Q: What does r2SCAN give for the (010) CNY surface in C2/m (t_film = 7.4 Å)?
A: The calculated bandgap is 0.48 eV.

Task: estimate the PBE result for CaCr4S8Zn in F-43m.
Answer: volume 19.6 Å³ per atom

In experiments on W0.5Mo0.5S2 (alloy, P63/mmc), the band gap is 1.4 eV (photoluminescence at ambient conditions).
Task: estimate the WC result for ordered W0.5Mo0.5S2 in P-6m2.
Answer: calculated width of the largest electronic gap close to EF 0.752 eV and calculated ε(lowest unoccupied) − ε(highest occupied) 0.752 eV

Experimentally, ZnTe (F-43m) has a static permittivity of 10.
Q: What does PBE give for ZnTe (zinc telluride) (remark: doubtful)?
A: The static dielectric constant is 12.2.

Q: What does HSE06@PBE give for the (100) facet of MgSiO3 (magnesium metasilicate) in C2/m (t_film = 18.8 Å)?
A: The conduction band minimum below the vacuum level is 2.83 eV.

Task: estimate the PET-MAD-S 1.6 (machine-learned potential) result for Ga4AlZn3 in Imm2.
Answer: volume 17.7 Å³ per atom

Experimentally, Mg0.5Zn0.5O (alloy) has a band gap of 4.5 eV (film, metastable solid solution).
Task: estimate the HSE06 result for MgZnO2 in R-3m.
Answer: calculated width of the largest electronic gap close to EF 3.806 eV and calculated ε(lowest unoccupied) − ε(highest occupied) 3.806 eV

Task: estimate the PBEsol result for the (110) surface of β-HgS in F-43m (10.4 Å film).
Answer: conduction band minimum below the vacuum level 5.01 eV

Q: What does PBE+D3 give for AlGaO3 in R-3?
A: The volume is 9.4 Å³ per atom.

Q: What does PBE give for Ta2MoCo in Fm-3m?
A: The C11 is 342.5 GPa, the C12 is 155.8 GPa, the C44 is 91.97 GPa, the Poisson's ratio (Hill) is 0.314, the polycrystalline longitudinal sound velocity is 4.999 km s⁻¹ and the aggregate shear-wave velocity VS is 2.603 km s⁻¹.

Q: What does HSE06+D4 give for the (010) ordered AlP0.5As0.5 surface in Cm (t_film = 7.9 Å)?
A: The calculated direct band gap is 2.214 eV.

Q: What does PBE give for a B-on-C substitution (next to 2 Hf and 4 Ta) in C4HfTa3 in Pm-3m (1-in-16 replacement)?
A: The substitution energy E_sub is 0.29 eV.

Task: estimate the SevenNet-l3i5 (machine-learned potential) result for InLi3 in Fm-3m.
Answer: enthalpy of formation -0.26 eV atom⁻¹

Task: estimate the GFN1-xTB (tight binding) result for an In-on-Si substitution in ordered Ge0.875Si0.125 in R3 (1-in-4 replacement) (remark: doubtful: the average over energy may be far from the value at the Fermi level itself, and can even change the other way).
Answer: density of states within about 0.4 eV of the Fermi energy 0.178 states/eV per atom

Q: What does TASK give for BiSc2SbSe2Te4 in Pm?
A: The conduction-band effective mass is 0.43 m_0.

Q: What does r2SCAN give for the (010) surface of W3Re in Immm (4.4 Å film)?
A: The work function φ is 4.65 eV.

Q: What does MEAM (force field) give for CoFeNi in I4mm?
A: The volume is 11.3 Å³ per atom.

Task: estimate the PBE result for the (001) C49 titanium disilicide surface (t_film = 3.6 Å).
Answer: γ_surf 1.69 J m⁻²

Q: What does PBEsol give for ordered Hf0.5Zr0.5Cl4 in P2 (remark: doubtful)?
A: The conduction-band effective mass is 5.36 m_0.

Q: What does r2SCAN give for the (010) surface of Si2N2O in Cmc21 (11.0 Å film) (remark: doubtful: it includes the strain energy of another functional's geometry)?
A: The γ_surf is 2.28 J m⁻².

Task: estimate the r2SCAN result for AlGa2In3N6 in Cm.
Answer: hole conductivity effective mass (directional harmonic mean) 0.396 m_0 and ΔE_mix vs. P31m Ga5AlN6 and P31m In5AlN6 6.302 meV per atom

Task: estimate the LDA result for a sheet of HfZrSe2Te2 in P2/m (2 layers).
Answer: density of states within about 0.2 eV of the Fermi energy 0.203 states/eV per atom

Task: estimate the PBEsol result for the (100) surface of Sc3InN4 in I4/mmm (11.3 Å film).
Answer: conduction band minimum below the vacuum level 2.84 eV

Q: What does PBEsol give for the (010) B2InN4Y surface in Cm (t_film = 7.2 Å)?
A: The ionization potential (IP) is 4.21 eV.